Calculated properties

According to DFT (LDA), L12 GeMn₃ in Pm3̄m, cubic ([001] axis strained by +2.4%, remaining dimensions unchanged) has a density of states within about 0.2 eV of the Fermi energy of 1.334 states/eV per atom, an average Fermi velocity of 1.398 10⁵ m/s, a spin polarization P close to the Fermi level of -44.72 % and a largest local magnetic moment (spin contribution) of 2.355 Bohr magnetons. Measurements on unstrained GeMn3 (Pm-3m) find an ordered moment of 0.87 μB (powder, for Mn, saturation magnetisation per Mn).
According to DFT-PBEsol, AsRhSe in P2₁3, cubic ((111) plane strained biaxially by +1.5%) has an E_strain of 6.242 meV atom⁻¹ and a ⟨σ_∥⟩ (tension positive) of 3.763 GPa.